DFT results

We ran GGA-PBEsol on La2AuCu (Fm-3m) and found that its energy of formation is -0.40 eV per atom.
We ran r2SCAN+D3(BJ)+SOC on wurtz-stannite Ag2CdSiS4 (+1.2% biaxial strain in the (010) plane) and found that its volume is 22.0 Å³ per atom.
When Cd3HgS2Te2 (P3m1) (+1% uniaxial strain along [0001]) is calculated with N12, the lowest optical phonon at the zone centre (negative if imaginary) is 20.56 cm⁻¹.
When KNaO6At2 (R3) is calculated with HSE (remark: doubtful: two programs disagree under PBEsol), the calculated band gap is 2.89 eV.
When PtZn2 (P-3m1) is calculated with GGA-PBEsol, the density of states within about 0.2 eV of the Fermi level is 0.403 states/eV per atom and the mean Fermi velocity is 7.993 10⁵ m/s.
When Sc2InAlC (P4/mmm) is calculated with rMS-RPBEl, the energy of formation is -0.53 eV per atom.
When delafossite silver indium oxide (+1.2% uniaxial strain along [1-100]) is calculated with optB86b-vdW, the volume is 15.0 Å³ per atom. Measurements on unstrained AgInO2 (R-3m) find a volume of 14.63 Å³/atom (diffraction).
We ran mBJ on Cs2NaIrCl6 (P-3m1) and found that its calculated smallest direct gap is 2.927 eV.
When LaScNiCu (Amm2) is calculated with GGA-PBEsol, the lowest optical phonon at the zone centre (negative if imaginary) is 100.3 cm⁻¹, the electron-phonon coupling constant λ is 0.524 and the electrons' mean free path at 300 K is 2.997 nm.
When delta-tungsten mononitride (+0.75% shear strain between [0001] and [1-100]) is calculated with optB86b-vdW, the density of states within about 0.2 eV of the Fermi level is 0.511 states/eV per atom, the mean Fermi velocity is 7.109 10⁵ m/s, the energy relative to the unstrained cell is 0.214 meV/atom and the shear stress is 0.926 GPa.
When VMoC2 (R3m) is calculated with BLYP, the density of states within about 0.2 eV of the Fermi level is 0.548 states/eV per atom and the mean Fermi velocity is 3.332 10⁵ m/s.
We ran PET-OMat-S (machine-learned potential) on Ta3NbCr8 (P-4m2) and found that its lowest optical phonon at the zone centre (negative if imaginary) is 109.2 cm⁻¹.